DFT results

When cubic monocalcium silicate perovskite [Pm-3m] is calculated with evGW@r2SCAN, the calculated largest energy gap near the Fermi level is 7.289 eV and the calculated energy separation between the highest filled and lowest empty states is 7.289 eV. When a neutral Zn-on-Mg antisite in MgCd2ZnS4 [R3m] (32-atom cell) is calculated with DFT-r2SCAN, the calculated largest energy gap near the Fermi level is 1.930 eV and the calculated energy separation between the highest filled and lowest empty states is 1.930 eV. We ran DFT-HSE06 on a neutral As vacancy (site 3 of 4) in Al3As2Sb [Pm] (48-atom cell) and found that its calculated largest energy gap near the Fermi level is 0.369 eV, its calculated energy separation between the highest filled and lowest empty states is 0.369 eV, its total spin moment per cell is 1 μ_B and its maximum spin magnetic moment on a single atom is 0.170 μ_B. When Rb3KH4 [Pm-3m] is calculated with DFT-r2SCAN, the calculated largest energy gap near the Fermi level is 3.005 eV and the calculated energy separation between the highest filled and lowest empty states is 3.005 eV. We ran DFT-HSE06 on the point defect S(Se) (2-fold site) in Ga5P3Se3 [Pm] (1/9 substitution) and found that its calculated largest energy gap near the Fermi level is 1.816 eV and its calculated energy separation between the highest filled and lowest empty states is 1.816 eV. We ran DFT-PBEsol on the point defect Te(Sb) in CaZnSbH [R-3m] (1/8 substitution) and found that its calculated largest energy gap near the Fermi level is 0.429 eV and its calculated energy separation between the highest filled and lowest empty states is 0.000 eV. We ran DD-r2SCANH on the point defect Hf(Ag)^{0} (site 2 of 2) in CsRbAg2HfSe4 [P2] (cell size N_atoms = 36) and found that its calculated largest energy gap near the Fermi level is 1.503 eV, its calculated energy separation between the highest filled and lowest empty states is 1.346 eV, its total spin moment per cell is 1 μ_B and its maximum spin magnetic moment on a single atom is 0.194 μ_B. We ran DFT-HSE06 on the point defect Hf(Y) in yttrium disulfide [C2/m] (1/8 substitution) and found that its calculated largest energy gap near the Fermi level is 2.464 eV and its calculated energy separation between the highest filled and lowest empty states is 0.000 eV. When the point defect As(Se) in Zn2OSe [I-42d] (1/8 substitution) is calculated with sX-LDA (remark: doubtful), the calculated largest energy gap near the Fermi level is 0.465 eV. We ran MGGAC on the point defect Zn(Hg)^{0} in ordered Cd0.5Hg0.25Zn0.25S [I-4] (cell size N_atoms = 32) and found that its calculated largest energy gap near the Fermi level is 1.919 eV and its calculated energy separation between the highest filled and lowest empty states is 1.919 eV. When the point defect Zn(In) (site 4 of 6) in In6AlP7 [R3m] (5.56% Zn doping) is calculated with DFT-HSE06, the calculated largest energy gap near the Fermi level is 1.557 eV and the calculated energy separation between the highest filled and lowest empty states is 0.000 eV. We ran DD-r2SCANH on a neutral Se-on-Te antisite (site 2 of 3) in Pb4SeTe3 [Pm] (32-atom cell) and found that its calculated largest energy gap near the Fermi level is 0.830 eV and its calculated energy separation between the highest filled and lowest empty states is 0.830 eV. When the point defect Si(O) (next to 4 Ca) in pyrochlore calcium pyrotantalate (1/28 substitution) is calculated with DFT-HSE06, the calculated largest energy gap near the Fermi level is 2.445 eV, the calculated energy separation between the highest filled and lowest empty states is 0.882 eV and the total spin moment per cell is 2 μ_B. We ran DFT-r2SCAN on the point defect Be(Ge) in orthorhombic magnesium germanium nitride (1/8 substitution) and found that its calculated largest energy gap near the Fermi level is 2.757 eV and its calculated energy separation between the highest filled and lowest empty states is 0.205 eV. As measured, MgGeN2 (Pna21) has a band gap of 4.28 eV (film, optical transmittance). When the point defect I(Te) in ordered ZnSe0.75Te0.25 [Pmm2] (1/4 substitution) is calculated with HSE06+D3(BJ), the calculated largest energy gap near the Fermi level is 1.886 eV and the calculated energy separation between the highest filled and lowest empty states is 0.000 eV. When the point defect Mg(Sc) (site 2 of 3) in Sc3InAl2N6 [Pm] (1/12 substitution) is calculated with r2SCAN+rVV10, the calculated largest energy gap near the Fermi level is 1.711 eV and the calculated energy separation between the highest filled and lowest empty states is 0.000 eV. When the point defect Se(Cl) (next to 1 Co) in Cs3CoCl5 [I4/mcm] (1/20 substitution) is calculated with DFT-PBEsol, the calculated largest energy gap near the Fermi level is 0.543 eV and the calculated energy separation between the highest filled and lowest empty states is 0.203 eV. When the point defect Vac(Te)^{0} (next to 3 Cd and 1 Zn) in ordered Cd0.5Hg0.25Zn0.25Te [Pm] (cell size N_atoms = 32) is calculated with DFT-PBEsol, the calculated largest energy gap near the Fermi level is 0.777 eV and the calculated energy separation between the highest filled and lowest empty states is 0.777 eV. We ran DFT-PBEsol on the point defect Hg(Al) in chalcopyrite copper aluminum selenide (1/8 substitution) and found that its calculated largest energy gap near the Fermi level is 0.805 eV and its calculated energy separation between the highest filled and lowest empty states is 0.000 eV. In the lab, undoped CuAlSe2 (chalcopyrite, I-42d) shows a band gap of 2.67 eV. When the point defect Cd(Zn)^{0} (site 2 of 2) in Mg3Cd2Zn2O7 [Cm] (cell size N_atoms = 42) is calculated with DFT-r2SCAN, the calculated largest energy gap near the Fermi level is 1.224 eV and the calculated energy separation between the highest filled and lowest empty states is 1.224 eV. When the point defect Vac(Cd)^{0} (site 4 of 4) in ordered CdS0.75Se0.25 [Pm] (cell size N_atoms = 32) is calculated with DFT-HSE06, the calculated largest energy gap near the Fermi level is 1.990 eV and the calculated energy separation between the highest filled and lowest empty states is 0.000 eV. When a neutral Rb vacancy in RbNaMg2P2 [P4mm] (24-atom cell) is calculated with mTASK, the calculated largest energy gap near the Fermi level is 3.613 eV and the calculated energy separation between the highest filled and lowest empty states is 0.000 eV. When the point defect Se(As) (next to 3 Al and 1 Ga) in GaAl5As3Sb3 [P3m1] (1/12 substitution) is calculated with DFT-HSE06, the calculated largest energy gap near the Fermi level is 0.433 eV and the calculated energy separation between the highest filled and lowest empty states is 0.000 eV. We ran TPSSh on vanadium substituting for Ru in Ba2LaRuO6 [R-3] (1/4 substitution) (remark: not the ground state) and found that its calculated largest energy gap near the Fermi level is 1.497 eV, its calculated energy separation between the highest filled and lowest empty states is 1.497 eV, its total spin moment per cell is 3 μ_B and its maximum spin magnetic moment on a single atom is 0.683 μ_B.